{"formula": "MgHg2Zn2Te5", "sg": "#160", "case": "constrained to the CdHg2Zn2Te5 lattice", "xc": "HSE06 hybrid DFT", "computed band gap [eV]": 1.03}
{"formula": "MgHfN2", "sg": "R-3m", "xc": "DFT (PBEsol)", "computed band gap [eV]": 1.22}
{"formula": "hexagonal InGaO3", "case": "uniaxial [11-20] strain of -2.25%", "xc": "r2SCAN+D4", "computed band gap [eV]": 2.32, "measured": "unstrained InGaO3 (β-Ga2O3 type, C2/m): band gap = 3.3 eV (approximate)"}
{"formula": "SnSi2Ge3", "sg": "#156", "xc": "HISS+SOC", "remark": "doubtful: so small a gap may close between the k-points", "computed band gap [eV]": 0.08}
{"formula": "CaWO4", "sg": "I41/a", "xc": "HSE06 hybrid DFT", "computed band gap [eV]": 5.70}
{"formula": "HfZr2S2Se2Te2", "sg": "#8", "xc": "HISS", "computed band gap [eV]": 0.00}
{"formula": "KGaSnS4", "sg": "I-4", "case": "+1.5% biaxial strain in the (001) plane, other dimensions held", "xc": "CAM-B3LYP", "computed band gap [eV]": 6.10, "measured": "unstrained KGaSnS4 (cubic, Pa-3): band gap = 2.1 eV"}
{"formula": "GaAl2N3", "sg": "#164", "case": "under uniaxial strain of +2% in the [11-20] direction, other dimensions fixed", "xc": "DFT-LDA", "computed band gap [eV]": 2.61, "measured": "GaAl2N3 (alloy, P63mc): band gap = 4.87 eV (film, optical transmittance and reflectance)"}
{"formula": "RbC2N2Br", "sg": "#12", "xc": "evGW@r2SCAN", "computed band gap [eV]": 9.08}
{"formula": "Be2Zn2TeSe3", "sg": "#6", "case": "(100) in-plane biaxial strain of +1%", "xc": "optB88-vdW", "computed band gap [eV]": 1.27}
{"formula": "wurtzite InSb", "sg": "#186", "case": "+3.6% shear, axes [1-100] and [0001]", "xc": "M06-2X", "computed band gap [eV]": 2.70, "measured": "unstrained InSb (F-43m): band gap = 0.16 eV"}
{"formula": "SnCdSe2", "sg": "#115", "xc": "HSE06 hybrid DFT", "computed band gap [eV]": 0.70}
{"formula": "Sr2PdAuN", "sg": "#123", "case": "constrained to the Sr2PdCuN lattice", "xc": "HSE12", "computed band gap [eV]": 0.00}
{"formula": "beta-Sn", "sg": "#141", "case": "+2.4% (100) biaxial strain, out-of-plane dimension fixed", "xc": "HSE06 hybrid DFT", "computed band gap [eV]": 0.00, "measured": "unstrained Sn (I41/amd): band gap = 0 eV (a metal, no gap)"}
{"formula": "Cu4Si", "sg": "#87", "case": "under uniaxial strain of +2.25% in the [001] direction, other dimensions fixed", "xc": "HSE06 hybrid DFT", "computed band gap [eV]": 0.00}
{"formula": "AuCu4Sb", "sg": "#216", "xc": "HSEsol", "computed band gap [eV]": 0.00}